Calculated properties

crystal  space group  theory  energy of formation [eV per atom]  expt.
Ga2MgTe4  P-3m1  HSE06+D3  -0.54  -
Lu2Te4O11  C2/c  r²SCAN  -1.97  -
Au3Co2Hf3  P4/mmm  r²SCAN  -0.37  -
CuZr2  I4/mcm  r²SCAN  -0.11  CuZr2 (I4/mmm): formation enthalpy -32.85 kJ/mol (high-temperature calorimetry)
gamma-Nb4N3  I4/mmm  DFT-LDA  -1.34  -
NdZn3V4O12  Im-3  r²SCAN  -2.46  -
CuNaTe2  P4/nmm  r²SCAN  -0.46  -
AlHf4P  I422  r²SCAN  -0.75  -
spinel CdO4Rh2  -  r²SCAN+U  -1.13  -
rock-salt lanthanum antimonide  Fm-3m  r²SCAN+rVV10  -1.52  formation enthalpy -261.1 kJ/mol (300 K, direct-reaction isoperibol calorimetry)
Fe5Ir3  Cmmm  OFR2  -0.02  -
Nd3Si4Zn4  Immm  r²SCAN  -0.64  -
alpha-lithium gallate  R-3m  HSE06+D3  -2.17  -
Cu24Se31Ta8Te  R3m  r²SCANh  -0.65  -
Mg15ZnSn16O48  R3  r²SCANh  -2.27  -
CsF4Zn  P4/mmm  r²SCAN  -2.36  -